| Formula | Symmetry | System | Functional | Remark | Result | observed |
|---|---|---|---|---|---|---|
| V4SiC2 | Cmcm | interstitial He | r²SCAN | - | binding energy of one added He atom -4.19 eV; volume that one added He atom takes up 7.1 Å³; change of the cell's net moment with one He atom added 0.00 μB | - |
| AlHf4C2N | #194 | - | r²SCAN | - | bulk modulus 188 GPa | - |
| HgPb2O2F2 | #12 | - | HSE06+D3 | - | magnetic moment 0.00 μB/atom | - |
| Ba3Sc2WO9 | P-3m1 | - | r²SCAN | - | bulk modulus 143 GPa | - |
| HgGa4P4Se | R3m | - | r²SCAN | - | formation energy -0.44 eV/atom | - |
| Nd3Au3Bi4 | I-43d | - | G0W0@r²SCAN | 4f levels left out | calculated band gap by G0W0 0.71 eV | - |
| Zn2TeS | Cm | - | DD-r²SCANH with spin-orbit coupling | - | calculated band gap 2.35 eV | ZnS0.5Te0.5 (alloy): band gap = 2.36 eV |
| Zn2Ge2AsP3 | #5 | - | r²SCAN | - | magnetic moment 0.00 μB/atom | - |
| Sc3LiO4(105) | #139 | - | r²SCAN+rVV10 | - | surface energy 1.68 J/m2 | - |
| SnZrO4 | #65 | Ag_i center | r²SCAN, against HSE06's band edges | - | defect's deepest level, from the nearer band edge 1.63 eV | - |
| Co2Sn3Te3 | R-3 | - | r²SCAN | - | density 7.46 g/cm³; energy above competing phases -14 meV/atom; cohesive energy 3.47 eV/atom | CoSn1.5Te1.5 (alloy, trigonal, R-3): density = 7.5 g/cm³ (calculated from X-ray cell) |
| WSnCu6S8(110) | #115 | - | r²SCAN | - | surface energy 0.36 J/m2 | - |
| MoIr2Ti6Sr7O24 | #1 | - | r²SCAN | - | formation energy -2.94 eV/atom | - |
| CoNi | Pmma | - | r²SCAN | - | magnetic moment 1.32 μB/atom | CoNi (alloy, Fm-3m): saturation moment per atom = 1.235 μB (magnetic induction) |
| Ba4H6O(10-10) | #186 | - | r²SCAN | - | ionization potential 4.42 eV | - |
| Al2FeLi3O6 | #12 | - | r²SCAN | - | largest atomic moment 3.91 μB; magnetisation 0.00 T; lead of parallel spins over the best other order -2 meV per magnetic atom | - |
| Ta16SiC8As7 | #187 | - | r²SCAN | - | formation energy -0.65 eV/atom | - |
| CuBa2Li(0001) | #194 | - | r²SCAN | - | adsorption energy of whole N2 in r2SCAN -1.24 eV | - |
| Y3Si6N11 | P4bm | (100) surface | HSE06, as a correction to r²SCAN+rVV10 | - | ionisation energy by HSE06 5.63 eV; electron affinity by HSE06 1.33 eV | - |
| Ta32Hf16N16F | #6 | no spin | r²SCAN | - | density 15.22 g/cm³; cohesive energy 7.61 eV/atom; states at Fermi level 0.693 per eV per atom | - |
| AlY24La7O48 | #148 | - | HSE06 | - | volume 15.3 Å³/atom | - |
| alpha-beryllium nitride | - | - | r²SCAN+rVV10 | - | shear modulus 202 GPa; Young's modulus 467 GPa | - |
| MgNbFe4 | F-43m | (111) surface | r²SCAN | - | surface energy 2.14 J/m2 | - |
| Ta6C5 | #12 | - | r²SCAN | - | bulk modulus 291 GPa | - |